## pyrite-type MgTe₂
PBEsol0 results
computed band gap: 2.50 eV

## B2NP [R3m], -2% biaxial strain in the (0001) plane
GFN1-xTB (tight binding) results
computed band gap: 1.66 eV

## Pd₅Si₆ [#15], at a pressure of 6 GPa
PBEsol results
computed band gap: 0.00 eV

## YNbO4 [P-4m2], at 12 GPa
GW (G0W0@PBE) results
computed band gap: 2.66 eV
expt.: YNbO4 (C2/c) at ambient pressure: band gap = 4.1 eV

## 2H beta-GaSe
GW (G0W0@PBE) results
computed band gap: 1.88 eV
expt.: band gap = 2.09 eV (hexagonal)

## NaCl-type YS, at a pressure of 1.5 GPa
PBEsol results
computed band gap: 0.00 eV
expt.: YS (Fm-3m) at ambient pressure: band gap = 0 eV (a metal, no gap)

## LiKSe₂ [#194]
HSE06 results
computed band gap: 1.24 eV

## ZnMgO₂ [#160], -2.4% isotropic strain within the (0001) plane
PBE0@PBE results
computed band gap: 4.24 eV
expt.: ZnMgO2 (alloy, P63mc): band gap = 4.5 eV (film)

## NiAs-type TiS, +2.25% isotropic strain within the (0001) plane
PBEsol results
computed band gap: 0.00 eV

## BiAsO₄ [#88]
WC results
computed band gap: 2.68 eV

## SnSiO₄ [#4], at a pressure of 2.5 GPa
GLLB-SC results
computed band gap: 4.62 eV

## CrVF₆, atomically thin sheet
HSE06 results
remark: doubtful: the run may have ended in a false, metastable or unconverged electronic or spin state
computed band gap: 0.00 eV

## NaSbSeTe, sheet
HSEsol results
computed band gap: 0.48 eV

## HfGe₂Si₃N₈ [#6]
r²SCAN0 results
computed band gap: 5.04 eV

## Li₃Na₃P₂ [#156]
GW (G0W0@PBEsol) results
computed band gap: 1.74 eV

## tetragonal TiPbO₃
GW (G0W0@PBEsol) results
computed band gap: 3.44 eV